We ran DFT-PBEsol on Ir2NiGa [P4/mmm, tetragonal] and found that its lowest zone-center optical phonon frequency (negative if imaginary) is 65.87 cm⁻¹.
We ran DFT-r2SCAN on CsZn4P2As [P4/mmm, tetragonal] and found that its crystallographic density D_x is 4.986 g/cm^3, its mean NN distance is 2.599 Å, its lattice parameter a is 4.094 Å, its c lattice constant is 10.56 Å and its Zn-site bond length averaged over the 8 nearest neighbours is 2.706 Å.
We ran DFT-PBEsol on Na4HF3 [Pm-3m, cubic] (remark: without LO-TO splitting) and found that its ω_max(Γ) is 784 cm⁻¹.
We ran vdW-DF2 on AuSb [P63/mmc, hexagonal] and found that its formation enthalpy is 0.13 eV atom⁻¹.
When Mg4GaNbO8 [F-43m, cubic] is calculated with PET-MAD-S 1.6 (machine-learned potential) (remark: without LO-TO splitting), the ω_max(Γ) is 830 cm⁻¹.
When Co2FeSn3 [Cmmm, orthorhombic] is calculated with DFT-PBEsol (remark: not the ground state), the density of states N(E) averaged over approximately E_F ± 0.2 eV is 1.020 states/eV per atom, the spin polarisation near the Fermi level is -60.73 % and the largest on-site spin moment is 1.369 μB.
We ran DFT-HSE06 on La4Cu3Ge [Pmm2, orthorhombic] (biaxial ε_∥ = +2.4%, (001) plane) and found that its density of states N(E) averaged over approximately E_F ± 0.2 eV is 0.846 states/eV per atom, its ΔE vs. the undeformed cell is 4.353 meV per atom and its average in-plane stress (σ_xx + σ_yy)/2 (tensile > 0) is 1.305 GPa.
When β-HgS [F-43m, cubic] (biaxial ε_∥ = +3%, (001) plane) is calculated with TPSS, the calculated E_g is 0.00 eV. Experiment gives HgS (F-43m) an optical gap of 0.54 eV (film, absorption edge from transmission and reflection).
When Y3Tl3ZrTe8 [R-3m] is calculated with DFT-HSE06 (remark: doubtful: it includes the strain energy of another functional's geometry), the formation enthalpy is -1.21 eV atom⁻¹.
We ran DD-RSH-CAM on PF3 [Ama2, orthorhombic] (external pressure of 1.5 GPa) and found that its calculated minimum direct energy gap is 10.83 eV.
We ran PET-OMat-S (machine-learned potential) on Y2VCu3 [R-3m, rhombohedral] (remark: without LO-TO splitting) and found that its ω_max(Γ) is 216 cm⁻¹.
When C54 TiSi2 (biaxial ε_∥ = -1.2%, (001) plane) is calculated with DFT-PBEsol, the atomic volume is 13.5 Å³ per atom. When unstrained TiSi2 (Fddd) is measured, the volume is 14.14 Å³/atom (diffraction).